r²SCAN gives Bi_{Mg} in Li₂MgBr₄ in Cmmm, #65 (substitution level 1/8) (remark: doubtful: differences from other cells or methods may come from unequal k-meshes, smearings or other settings) a maximum spin magnetic moment on a single atom of 0.431 μ_B.
GGA-PBEsol predicts that Ga₂MnWO₈ in Cmmm, #65 has a maximum spin magnetic moment on a single atom of 2.461 μ_B.
r2SCAN+rVV10 gives CsCrP₂S₇ in C2, #5 a maximum spin magnetic moment on a single atom of 2.833 μ_B.
PBEsol0 gives Au_{Cd} in CdHgTe₂ in I4̄2d, #122 (substitution level 1/8) a maximum spin magnetic moment on a single atom of 0.254 μ_B.
r2SCAN+D3(BJ)-ATM predicts that Re substituting for Ge in LiNbO3-type ZnGeO3 in R3c (1 in 8) (remark: doubtful: differences from other cells or methods may come from unequal k-meshes, smearings or other settings) has a maximum spin magnetic moment on a single atom of 1.685 μ_B.
LDA gives H substituting for O in scheelite-type SrMoO4 in I41/a (12.5% H) (remark: doubtful: differences from other cells or methods may come from unequal k-meshes, smearings or other settings) a maximum spin magnetic moment on a single atom of 0.626 μ_B.
optB88-vdW predicts that Ba3NiO4 in R-3c has a maximum spin magnetic moment on a single atom of 1.248 μ_B.
HSE predicts that the (101̄0) face of Cs₂SrMnBr₆ in P3̄m1, #164 (6.7 Å thick) has a maximum spin magnetic moment on a single atom of 4.673 μ_B.
LDA predicts that P_{Al}[0] (site 1 of 2) in In₄Al₂P₃As₃ in P3m1, #156 (supercell of 48 atoms) has a maximum spin magnetic moment on a single atom of 0.000 μ_B.
r²SCAN predicts that the (010) face of Y₂CrMnO₆ in P2₁/c, #14 (11.3 Å thick) (remark: not the ground state) has a maximum spin magnetic moment on a single atom of 3.386 μ_B.
optPBE-vdW predicts that CrRuFeGe in R3m, #160 has a maximum spin magnetic moment on a single atom of 2.039 μ_B.
MS-PBEl gives K₃ReH₆ in Fm3̄m, #225 a maximum spin magnetic moment on a single atom of 1.815 μ_B.
r²SCAN predicts that V₃GaO₈ in P1, #1 has a maximum spin magnetic moment on a single atom of 0.768 μ_B.
GGA-PBEsol predicts that the (100) surface of LiGdO2 in Pnma (11.3 Å film) has a maximum spin magnetic moment on a single atom of 6.774 μ_B.
rMS-RPBEl predicts that KMoPO₅Cl in P4/nmm, #129 has a maximum spin magnetic moment on a single atom of 0.866 μ_B. Measurements on KMoPO5Cl (C2/m) find an ordered moment of 0.54 μB (for Mo, 1.5 K, neutron powder diffraction).
LDA predicts that SrCa5Ir2O12 in P1 has a maximum spin magnetic moment on a single atom of 0.001 μ_B.
BLYP predicts that CrAl in Pnma, #62 (remark: doubtful) has a maximum spin magnetic moment on a single atom of 0.068 μ_B.
GGA-PBEsol gives Na₅Co₂S₄Br in I4mm, #107 a maximum spin magnetic moment on a single atom of 1.733 μ_B.
LDA predicts that RbGdO₂ in R3̄m, #166 has a maximum spin magnetic moment on a single atom of 6.829 μ_B.
r²SCAN predicts that Co substituting for Fe in Cs2RbFeF6 in Fm-3m (1 in 4) has a maximum spin magnetic moment on a single atom of 4.264 μ_B.
LDA gives K6MnTe4 in P63mc a maximum spin magnetic moment on a single atom of 4.049 μ_B.
HSE gives EuSnF₇ in P2₁, #4 a maximum spin magnetic moment on a single atom of 5.918 μ_B.
r2SCAN+rVV10 gives RbNa2NiO2 in I4/mmm a maximum spin magnetic moment on a single atom of 0.783 μ_B.
WC gives a neutral Zr-on-Bi antisite (site 2 of 2) in CaBi2ZrO6 in R3 (30-atom cell) (remark: doubtful: differences from other cells or methods may come from unequal k-meshes, smearings or other settings) a maximum spin magnetic moment on a single atom of 0.225 μ_B.